DFT results

Within PBE, zinc-blende ZnS (F-43m) (-1% biaxial strain in the (001) plane) is found to have an average volume per atom of 20.0 A^3/atom. In experiments on unstrained ZnS (F-43m), the volume is 19.78 Å³/atom (diffraction). Within PBEsol, SrLa3Bi2 (Immm, orthorhombic) is found to have an average volume per atom of 33.7 A^3/atom. Within PBEsol, zinc-blende AlSb (under an applied pressure of 4 GPa) is found to have an average volume per atom of 27.5 A^3/atom. In experiments on AlSb (F-43m) at ambient pressure, the volume is 28.86 Å³/atom (diffraction). Within r2SCAN, B2 YAu (Pm-3m, cubic) is found to have an average volume per atom of 23.1 A^3/atom. In the lab, it shows a volume of 22.54 Å³/atom (diffraction). AlB2-type ScB2 (P6/mmm) (at 10 GPa) was studied in PBEsol, where its average volume per atom equals 9.4 A^3/atom. In the lab, ScB2 (P6/mmm) at ambient pressure shows a volume of 10.08 Å³/atom (diffraction). CaF2-type NiSi2 (under an applied pressure of 15 GPa) was studied in GFN1-xTB (tight binding), where its average volume per atom equals 13.3 A^3/atom. Measurements on NiSi2 (Fm-3m) at ambient pressure find a volume of 13.17 Å³/atom (diffraction). Within LDA, Cu3Au-type NbIr3 is found to have an average volume per atom of 14.4 A^3/atom. In experiments on NbIr3 (Pm-3m), the volume is 14.75 Å³/atom (diffraction). Within PBE, KF (Fm-3m, cubic) is found to have an average volume per atom of 19.9 A^3/atom. As measured, it has a volume of 19.11 Å³/atom (diffraction).